DFT results

r2SCAN+D4 predicts that γ-glycine (C₂H₅O₂N) has a formation energy of -0.6 eV per atom. In experiments on C2H5O2N (P32), the formation enthalpy is -528.6 kJ/mol, or -0.5479 eV/atom (298.15 K, Active Thermochemical Tables evaluation). r²SCAN predicts that Mg1 Rh2 Si2 [I4/mmm] has a formation energy of -0.7 eV per atom.